Calculated properties

## Mn4PbSb3 [Cmcm]
DFT-r2SCAN results
highest magnetic moment on any atom: 3.91 μB
saturation magnetisation μ_0M_s: 0.97 T
abs(P(E_F)): 19 %
energy of the lowest non-ferromagnetic order relative to the ferromagnetic state: 64 meV per magnetic atom

## ThV2O6 [Cmmm]
r2SCAN+U results
highest magnetic moment on any atom: 0.86 μB
saturation magnetisation μ_0M_s: 0.21 T
abs(P(E_F)): 100 %
energy of the lowest non-ferromagnetic order relative to the ferromagnetic state: 6 meV per magnetic atom

## CuMnF4 [P1]
r2SCAN+U results
highest magnetic moment on any atom: 4.19 μB
saturation magnetisation μ_0M_s: 0.62 T
energy of the lowest non-ferromagnetic order relative to the ferromagnetic state: -49 meV per magnetic atom

## Fe2Mo3N6 [P6_3/mcm]
DFT-r2SCAN results
highest magnetic moment on any atom: 3.53 μB
saturation magnetisation μ_0M_s: 0.00 T
abs(P(E_F)): 0.0 %
energy of the lowest non-ferromagnetic order relative to the ferromagnetic state: -232 meV per magnetic atom

## Bi2MnSe4 [R-3m]
r2SCAN+rVV10 results
highest magnetic moment on any atom: 4.44 μB
saturation magnetisation μ_0M_s: 0.00 T
energy of the lowest non-ferromagnetic order relative to the ferromagnetic state: -1 meV per magnetic atom
lab value: Bi2MnSe4 (C2/m): ordered moment 3.45 μB (single crystal, for Mn, 4.2 K, single-crystal neutron diffraction)

## NbVO4 [I4_1md]
r2SCAN+rVV10 results
highest magnetic moment on any atom: 1.45 μB
saturation magnetisation μ_0M_s: 0.36 T
energy of the lowest non-ferromagnetic order relative to the ferromagnetic state: 10 meV per magnetic atom

## inverse spinel nickel manganite [Imma]
r2SCAN+rVV10 results
highest magnetic moment on any atom: 3.75 μB
saturation magnetisation μ_0M_s: 0.97 T
energy of the lowest non-ferromagnetic order relative to the ferromagnetic state: -82 meV per magnetic atom
lab value: NiMn2O4 (phase not stated): saturation moment per atom 0.25 μB (4.2 K, cation distribution parameter y = 0.93)

## FeO [Amm2]
r2SCAN+U results
highest magnetic moment on any atom: 3.41 μB
saturation magnetisation μ_0M_s: 0.00 T
energy of the lowest non-ferromagnetic order relative to the ferromagnetic state: -53 meV per magnetic atom
lab value: FeO (Fm-3m): ordered moment 4.03 μB (for Fe, for the composition Fe₀.₉₉O, at 8 K, by neutron diffraction, on a powder)